First-principles data

Formula; Symmetry; Case; Functional; Remark; Volume [Å³/atom]; expt.
orthorhombic Pb₂Zn₃SeTe₄; Imm2, no. 44; -; PET-MAD-S 1.6 (machine-learned potential); -; 33.6; -
cubic Cu₄Zn₄AsP₃; P4̄3m, no. 215; under biaxial strain of +3% in the (001) plane; r2SCAN+rVV10; -; 15.4; -
monoclinic lanthanum orthoniobate; P2/c, no. 13; -; r2SCAN; -; 13.8; LaNbO4 (C2/c): volume = 13.95 Å³/atom (diffraction)
Y2HfTiO7; Cm; +0.5% biaxial strain in the (100) plane; PBEsol; -; 15.3; -
InAl2N3; Cmc21; +2% biaxial strain in the (001) plane; r2SCAN; -; 12.2; -
hexagonal molybdenum monophosphide; -; under biaxial strain of +1.2% in the (0001) plane; PBEsol; -; 14.4; unstrained MoP (P-6m2): volume = 14.35 Å³/atom (diffraction)
tetragonal Cu₃PTe₄; I4̄2m, no. 121; -; r2SCAN; -; 25.6; -
tetragonal ordered GaP₀.₇₅As₀.₂₅; P4̄m2, no. 115; under biaxial strain of -2.4% in the (001) plane; r2SCAN+D3(BJ); -; 20.3; -
trigonal NbWSe₃Te; P3m1, no. 156; -1% axial strain in the [11̄00] direction; r2SCAN+D3(BJ); -; 22.3; -
orthorhombic Sn₂WMoS₈; Pmm2, no. 25; +1.5% axial strain in the [100] direction; PBE+D3(BJ); -; 19.7; -
Al2Sn2O7; C2/m; -; vdW-DF-C09; doubtful: it relaxed to a cell whose proportions differ from the given one's by over 8%; 12.8; -
indium(III) nitride; -; -; PBEsol; -; 15.9; volume = 15.39 Å³/atom (diffraction)
cubic TiNi₂In; Fm3̄m, no. 225; -; vdW-DF-C09; -; 13.9; -
rhombohedral Sc₃GaAlN₅; R3m, no. 160; -; MACE-MPA-0 (machine-learned potential); -; 10.5; -
hcp yttrium; -; -; r2SCAN; -; 33.4; volume = 33.79 Å³/atom (diffraction)
tetragonal Ru₈CuAl₇; I4/mmm, no. 139; under biaxial strain of +1% in the (001) plane; r2SCAN; -; 13.3; -
Sc2AlN3; Immm; -; CHGNet 0.3.0 (machine-learned potential); -; 10.5; -
hexagonal gallium(III) phosphide; P6̄m2, no. 187; -; PET-MAD-S 1.6 (machine-learned potential); -; 17.4; GaP (F-43m): volume = 20.24 Å³/atom (diffraction)
trigonal Al₃BiAsSb; P3m1, no. 156; -; BLYP; -; 30.2; -
tetragonal Ni₉Al₂Ge; P4/mmm, no. 123; under biaxial strain of +2.25% in the (100) plane; SevenNet-l3i5 (machine-learned potential); -; 11.4; -
tetragonal Ti₂TaAl₃; P4/mmm, no. 123; -; PBEsol; -; 16.0; -
trigonal CdHgSTe; P3m1, no. 156; under biaxial strain of -0.5% in the (0001) plane; SevenNet-l3i5 (machine-learned potential); -; 31.3; -
rhombohedral ordered InSe₀.₅S₀.₅; R3m, no. 160; under biaxial strain of +1.5% in the (0001) plane; optB88-vdW; -; 29.9; -
zinc-blende tantalum monocarbide; -; -; PET-OMat-S (machine-learned potential); -; 14.1; TaC (Fm-3m): volume = 11.04 Å³/atom (diffraction)